{"formula": "rutile SnO2", "case": "-2% uniaxial deformation along [001]", "xc": "PBEsol", "calculated lowest direct bandgap [eV]": 1.013, "measured": "SnO2 (P42/mnm): band gap 3.6 eV (n-type)"}
{"formula": "Sn4SeS3", "sg": "Pm, no. 6", "xc": "r²SCAN", "calculated lowest direct bandgap [eV]": 1.126, "measured": "SnS0.75Se0.25 (alloy, orthorhombic, Pnma): smallest direct gap 1.2 eV (film, UV-Vis transmission)"}
{"formula": "GaAlAsSb", "sg": "R3m, no. 160", "xc": "HSE06", "calculated lowest direct bandgap [eV]": 1.239}
{"formula": "Li8HfO6", "sg": "R-3", "xc": "HSEsol", "calculated lowest direct bandgap [eV]": 7.386}
{"formula": "In3P2As", "sg": "P3m1", "xc": "HSE06", "calculated lowest direct bandgap [eV]": 0.970}
{"formula": "Ge2As2Te5", "sg": "P-3m1, no. 164", "case": "+1.5% strain along [11-20], no Poisson relaxation", "xc": "LDA", "calculated lowest direct bandgap [eV]": 0.253}
{"formula": "BC8 C", "xc": "GW (G₀W₀@PBE)", "calculated lowest direct bandgap [eV]": 3.694, "measured": "C (diamond, Fd-3m): smallest direct gap 7.3 eV (Γ25'v to Γ15c)"}
{"formula": "InGa2P2As", "sg": "P3m1, no. 156", "case": "under an applied pressure of 4 GPa", "xc": "rev-vdW-DF2", "remark": "doubtful: the gap is so narrow that the bands may be crossed or inverted", "calculated lowest direct bandgap [eV]": 0.129}
{"formula": "Mg2GeSiN4", "sg": "I-4, no. 82", "xc": "HSE06@PBE", "calculated lowest direct bandgap [eV]": 4.882}
{"formula": "Pb5STe4", "sg": "I4/mmm, no. 139", "case": "under an applied pressure of 1 GPa", "xc": "PBE", "calculated lowest direct bandgap [eV]": 0.420}
{"formula": "Pb3ZrTi2O9", "sg": "P4mm, no. 99", "case": "+3% strain along [110], no Poisson relaxation", "xc": "PBEsol+U", "calculated lowest direct bandgap [eV]": 2.887}
{"formula": "InGaAl2P4", "sg": "R3m, no. 160", "case": "(10-10) plane strained biaxially by +1.5%", "xc": "GW (G₀W₀@PBE)", "calculated lowest direct bandgap [eV]": 1.978}